DFT results

When GaAl$_4$BP$_6$ in Cm (uniaxial [010] strain of +1%) is calculated with PBEsol, the mean electron mass is 0.38 electron masses.
When Be$_2$Mg$_3$Se$_2$Te$_3$ in R3m is calculated with HSE06, the volume is 26.2 Å³ per atom.
We ran PBEsol on Y$_2$MnCuSi$_4$ in Amm2 (at the lattice parameters of La$_2$MnCuSi$_4$) and found that its mean distance to the nearest neighbour is 2.520 Å and its mean distance from the Y site to its first shell of neighbours is 3.200 Å.
When β-TiIr in Pm-3m (4 GPa) is calculated with r2SCAN, the volume is 14.8 Å³ per atom. As measured, TiIr (P4/mmm) at ambient pressure has a volume of 15.21 Å³/atom (diffraction).
When C$_2$HI$_5$ in Pnma (1.5 GPa) is calculated with HSE06+D3(BJ), the mean electron mass is 0.59 electron masses.
When MgCrO$_3$ in Cmcm is calculated with SevenNet-0 (machine-learned potential), the lowest optical phonon at the zone centre (negative if imaginary) is 77.85 cm⁻¹.
When zirconium germanate (ZrGeO$_4$) in I4$_1$/a (under biaxial strain of -1.5% in the (001) plane) is calculated with rigid-ion Morse (force field), the volume is 10.3 Å³ per atom. Experimentally, unstrained ZrGeO4 (I41/a) has a volume of 10.41 Å³/atom (diffraction).
When Al4Ti3O12 in R-3 is calculated with PBEsol, the hole mass (harmonic mean over directions) is 1.045 m_e.
When Ga$_4$NP$_2$As in P3m1 is calculated with PBEsol, the volume is 18.4 Å³ per atom.
When ThCr2Si2-type BaCu$_2$S$_2$ (shear strain of +3.6% between the [001] and [100] directions) is calculated with MACE-MPA-0 (machine-learned potential), the lowest optical phonon at the zone centre (negative if imaginary) is 51.12 cm⁻¹.
When YGa$_2$Sb in P4/mmm is calculated with PBEsol, the density of states within about 0.2 eV of the Fermi level is 0.331 states/eV per atom.
When MgAgAlSe3 in Cm (-3% uniaxial strain along [010], other dimensions held) is calculated with PBEsol, the calculated band gap is 0.79 eV.
We ran PET-OMAD-S (machine-learned potential) on RbAlBiH in R3m and found that its elastic constant C44 is 9.90 GPa, its Poisson's ratio (Hill average) is 0.270, its longitudinal speed of sound in a polycrystal is 2.884 km/s, its transverse speed of sound in a polycrystal is 1.619 km/s and its elastic Debye temperature is 176.0 K.
When Fe$_8$Pt in I4/mmm (ferromagnetic configuration) is calculated with SOGGA, the density of states within about 0.2 eV of the Fermi level is 0.675 states/eV per atom, the spin polarisation near the Fermi level is -15.43 % and the largest spin moment on one atom is 2.633 μB.
We ran rev-vdW-DF2 on La$_4$Se$_3$ in R-3m and found that its density of states within about 0.2 eV of the Fermi level is 1.033 states/eV per atom.
When AgCu2In5 in Cm (-1.6% biaxial strain in the (001) plane) is calculated with r2SCAN (remark: doubtful: the k-mesh, or the interpolation on it, may be too coarse), the density of states within about 0.2 eV of the Fermi level is 0.318 states/eV per atom.
When Li2PbSnS2Se2 in P2 (P2 order with 44% unlike pairs) is calculated with r2SCAN, the energy of formation is -0.92 eV per atom.
We ran rVV10 on carbon diselenide (CSe$_2$) in P4$_2$/mnm (2 GPa) and found that its mean electron mass is 0.63 electron masses.
When Nb$_7$Sn in I4/mmm is calculated with MS1, the density of states within about 0.2 eV of the Fermi level is 1.144 states/eV per atom.
We ran HSE06 on MoRh$_6$Ga in P4/mmm and found that its calculated band gap is 0.00 eV.
We ran vdW-DF-C09 on Ga$_2$IBr in C2/m and found that its hole mass (harmonic mean over directions) is 0.130 m_e.
We ran r2SCAN on KBiSeTe in R3m and found that its mean electron mass is 0.18 electron masses.
We ran GW (G0W0 from r2SCAN) on Tl$_4$CdHgSi$_2$Te$_8$ in P-42m and found that its calculated band gap is 1.42 eV.
We ran HSE06 on MgYRh2Ge2 in P-3m1 and found that its energy of formation is -0.94 eV per atom.